With DFT (r2SCAN), we obtain for orthorhombic intermetallic Zr₄CoGa₃ (Pmm2) a formation energy of -0.56 eV/atom.
Calculations on liberite (Li₂BeSiO₄) with DFT (r2SCAN) yield a V/N of 8.8 Å3/atom. Experimentally, Li2BeSiO4 (Pc) has a volume of 8.88 Å³/atom (diffraction).
With DFT (r2SCAN), we obtain for Sr3CuNb2O9 (C2/m) a density of 5.62 g cm⁻³, a ΔE vs. competing phases of 15 meV atom⁻¹ and a crystal binding energy relative to isolated atoms of 6.05 eV/atom.
With DFT (r2SCAN), we obtain for Zr4Al2S (I-42d) (spin-orbit: if heavy) a phonon-limited resistivity at room temperature along the most conductive direction (r2SCAN, with any spin-orbit correction) of 81.66 μΩ-cm, a ρ_max/ρ_min over directions (r2SCAN, SOC-corrected where applicable) of 1.33, a phonon contribution to the electrical resistivity at 77 K (Ziman formula) of 17.13 μΩ-cm, a relative increase in electron-phonon resistivity with temperature at room temperature in r²SCAN (spin-orbit correction included, if any) of 0.359 % per K, a Drude momentum relaxation time of electrons at room temperature in r2SCAN, with any spin-orbit coupling correction included of 7.1 fs and a plasma frequency (r2SCAN, with any SOC correction) of 2.66 eV.
Calculations on cubic intermetallic Mg₁₆ZnAl₁₂ (I4̄3m) with phonons alone in r2SCAN, at 300 K yield a conduction-electron mean free path at room temperature calculated with r2SCAN plus any correction for spin-orbit interaction of 10.8 nm and a phonon contribution to the electrical resistivity at room temperature of 18.55 μΩ-cm.
Calculations on cubic intermetallic NpBi₃ (Pm3̄m) with r2SCAN, from the optical spectrum yield an intraband plasma frequency of 5.61 eV.
With DFT (r2SCAN), we obtain for tetragonal ordered Hg₀.₅Cd₀.₂₅Zn₀.₂₅S (I4̄2m) a density of 6.10 g cm⁻³, a ΔE vs. competing phases of 24 meV atom⁻¹ and a crystal binding energy relative to isolated atoms of 2.45 eV/atom.
With DFT (r2SCAN), we obtain for tetragonal intermetallic Hf₂Au (I4/mmm) a transport spin polarization (negative if minority spins dominate) of 0.00 %, a lowest intraband plasma frequency over all polarization directions of 3.21 eV, a ħω_p (largest principal component) of 4.06 eV, an electron mean free path–resistivity product λρ_0 of 22.2 10⁻¹⁶ Ω m², a best-axis ρλ product of 19.3 10⁻¹⁶ Ω m² and a highest ρλ among the transport axes of 31.6 10⁻¹⁶ Ω m².
With full matrix elements in PBEsol, on HSE06's bands, we obtain for tetragonal AgAl₃As₂Te₂ (P4̄m2) a μ_e from full e–ph matrix elements of 190 cm2/V·s.
With r2SCAN+rVV10, we obtain for trigonal indium tin antimonide (InSnSb) (P3m1) a formation energy of -0.03 eV/atom.
With DFT (r2SCAN), we obtain for orthorhombic intermetallic VFe₁₄Al (Cmmm) a V/N of 11.9 Å3/atom.
Calculations on rhombohedral Cu₃TaSe₃S (R3m) with DFT (r2SCAN) yield a bulk modulus of 39 GPa.
Calculations on orthorhombic LaScO₃ with AMSET (on r2SCAN's bands) yield a μ_n (photodiode) of 14.2 cm2/V·s and a μ_p in the photodiode of 4.5 cm2/V·s.
Calculations on orthorhombic intermetallic BaIr₂In₅ (Immm) with DFT (r2SCAN) yield a V/N of 24.4 Å3/atom.
Calculations on Co2CuGe2 (Pnma) (wavelength: 633, thickness: 10) with r2SCAN, from the optical spectrum yield an intraband plasma frequency of 2.85 eV.
With r2SCAN+rVV10, we obtain for rhombohedral intermetallic Dy₃Cd₈ (R3̄m) a ⟨ε_2^inter⟩ (λ = 800–2500 nm) of 40.7, an average 700–1350 nm optical absorption per particle volume for a small spherical nanoparticle in water of 4.7 μm² per μm³ and an average 400–700 nm optical absorption per particle volume for a small spherical nanoparticle in water of 14.2 μm² per μm³.
With hybrid DFT (HSE06), we obtain for trigonal zinc tantalum oxide (Zn₄Ta₂O₉) (P3̄c1) a lattice thermal conductivity κ_a at room temperature (Boltzmann transport, HSE06 hybrid functional) of 2.67 W/(m·K), a κ_L along b at room temperature (BTE, HSE06) of 2.67 W/(m·K), a lattice thermal cond. κ_latt ∥ c (T = 300 K, HSE06, Boltzmann eq.) of 3.03 W/(m·K), a cutoff MFP giving half of the total lattice thermal conductivity at room temperature by the BTE with the HSE06 hybrid functional of 22.5 nm, an average lattice thermal conductivity without isotope scattering at room temperature from the Boltzmann transport equation using HSE06 of 2.83 W/(m·K) and a four-phonon scattering fraction for heat-carrying phonons at room temperature (BTE, HSE06) of 16.0 %.
Calculations on the (111) surface of Ta3Be2 (P4/mbm) with DFT (r2SCAN) yield a vacuum work function of 4.48 eV.
Calculations on a tetragonal intermetallic ScPt₅Al₂(116) slab (I4/mmm) with DFT (r2SCAN) yield a vacuum work function of 4.73 eV.
Calculations on monoclinic barium indium selenide (BaIn₄Se₇) (Pc) (temperature: 300) with r2SCAN+rVV10 yield a maximum directional lattice thermal conductivity at room temperature from the Boltzmann transport equation with r2SCAN of 0.53 W/(m·K), an isotropic average of the lattice thermal conductivity tensor at room temperature without isotopic disorder (phonon Boltzmann equation, r2SCAN meta-GGA) of 0.37 W/(m·K), a relative weight of four-phonon processes in the scattering of heat-conducting phonons at room temperature (r2SCAN Boltzmann transport) of 16.5 %, a r2SCAN BTE mean free path Λ_50 at 50% thermal conductivity accumulation at room temperature of 9.8 nm, a κ_ph,a (300 K, r2SCAN BTE) of 0.52 W/(m·K) and a phonon thermal conductivity along b at room temperature from r²SCAN Boltzmann transport calculations of 0.29 W/(m·K).
Calculations on tetragonal intermetallic RuCu₂Zn₅ (I4/mmm) with DFT (r2SCAN) yield a bulk modulus of 146 GPa.
Calculations on trigonal lithium rhodium sulfide (LiRhS₂) (P3̄m1) with DFT (r2SCAN) yield a magnetic moment of 0.00 μ_B/atom.
Calculations on tetragonal intermetallic TiCoPt₂ (P4/mmm) with DFT (r2SCAN) yield a density of 14.71 g cm⁻³, a ΔE vs. competing phases of -21 meV atom⁻¹, a crystal binding energy relative to isolated atoms of 5.95 eV/atom and a density of states at the Fermi energy of 0.25 per eV per atom.
With DFT (r2SCAN), we obtain for cubic intermetallic AuPb₃ (Pm3̄m) a root mean square Fermi velocity of 9.77 10⁵ m/s.
Calculations on cubic intermetallic Ca₃Pt₄Cd₈ (Fm3̄m) with DFT-PBEsol yield a formation energy of -0.51 eV/atom.
Calculations on the (114) surface of Ni7InAs2 (I4/mmm) (no spin) with r2SCAN+rVV10 yield a surface energy of 1.63 J/m2.
Calculations on monoclinic Ga₂Ge₂O₇ (C2/c) with hybrid DFT (HSE06) yield a theoretical smallest direct gap of 4.79 eV and a bandgap calculated with spin–orbit coupling (SOC) of 4.79 eV.
With DFT (r2SCAN), we obtain for monoclinic iron antimonide (FeSb₄) (C2/m) an elastic shear modulus of 27 GPa and a modulus of elasticity of 71 GPa.
Calculations on a monoclinic intermetallic Th₅Rh₂(110) slab (C2/c) with DFT (r2SCAN) yield a vacuum work function of 3.04 eV.
Calculations on Y7Pt2Se2 (Imm2) with r2SCAN+rVV10 yield a density of 6.99 g cm⁻³, a ΔE vs. competing phases of 13 meV atom⁻¹, a crystal binding energy relative to isolated atoms of 5.64 eV/atom and a density of states at the Fermi energy of 0.71 per eV per atom.
With DFT (r2SCAN), we obtain for a triclinic Na₄Ge₂Te₅(201) slab (P1̄) a surface energy of 0.24 J/m2.
Calculations on orthorhombic lanthanum cobalt silicide (LaCoSi₂) (Cmcm) with DFT (r2SCAN) yield a theoretical band gap of 0.00 eV.